With PBEsol, we obtain for Rb$_{2}$Mg$_{2}$H$_{4}$ClF (I4/mmm) a volume of 16 Å3/atom.
Calculations on Ta$_{2}$O$_{5}$ (Cmmm) (at 6 GPa) with r²SCAN yield a volume of 14 Å3/atom. In the lab, Ta2O5 (Pmmm) at ambient pressure shows a volume of 12.73 Å³/atom (diffraction).